DFT results

Calculations on monoclinic Zr₂P₂O (space group C2/m) with MACE-MPA-0 (machine-learned potential) yield an average volume per atom of 19.1 Å³ per atom.
Measurements on Pt3Pb (Pm-3m) find a volume of 16.71 Å³/atom (diffraction). With optB88-vdW, we obtain for L12 Pt3Pb (space group Pm-3m) an average volume per atom of 17.7 Å³ per atom.
Calculations on trigonal KSbS₂ (space group P3̄m1) with PBEsol yield an average volume per atom of 25.6 Å³ per atom.
Calculations on Ca6ZrO8 (space group Fm-3m) with r2SCAN yield an average volume per atom of 14.5 Å³ per atom.
With r2SCAN+SOC, we obtain for monoclinic PbGe₂Si₅ (space group Cm) an average volume per atom of 22.7 Å³ per atom.
Calculations on WC-type ZrSe with PBEsol yield an average volume per atom of 19.4 Å³ per atom.
Calculations on orthorhombic Cd₂MgSe₂Te (space group Immm) with r2SCAN yield an average volume per atom of 24.0 Å³ per atom.
With OFR2, we obtain for tetragonal Al₈Cu₃Ir (space group P422) an average volume per atom of 14.7 Å³ per atom.
Calculations on cubic HfAuZn₂ (space group Fm3̄m) with SCAN+rVV10 yield an average volume per atom of 15.6 Å³ per atom.
Calculations on tetragonal Ag₂AuTlTiTe₄ (space group P4̄2m) with optB88-vdW yield an average volume per atom of 34.3 Å³ per atom.
Calculations on trigonal HgCd₃Se₃Te (space group P3m1) with PET-OMat-S (machine-learned potential) yield an average volume per atom of 31.6 Å³ per atom.
With LDA, we obtain for orthorhombic K₂Li₂TiSe₄ (space group C222) an average volume per atom of 24.4 Å³ per atom.
Calculations on rhombohedral Sn₄PN₇ (space group R3) with PBEsol yield an average volume per atom of 12.2 Å³ per atom.
Calculations on monoclinic FePS (space group P2₁/c) with MACE-MPA-0 (machine-learned potential) yield an average volume per atom of 13.0 Å³ per atom.
Measurements on unstrained AuMg (Pm-3m) find a volume of 17.31 Å³/atom (diffraction). Calculations on B2 AuMg (space group Pm-3m) (+1.5% biaxial strain in the (001) plane) with HSE12+SOC (remark: doubtful: the k-mesh, or the interpolation on it, may be too coarse) yield an average volume per atom of 17.8 Å³ per atom.
Calculations on monoclinic potassium hydrogen sulfide (space group P2₁/m) (+2.4% biaxial strain in the (001) plane) with PBEsol+D3 yield an average volume per atom of 22.6 Å³ per atom.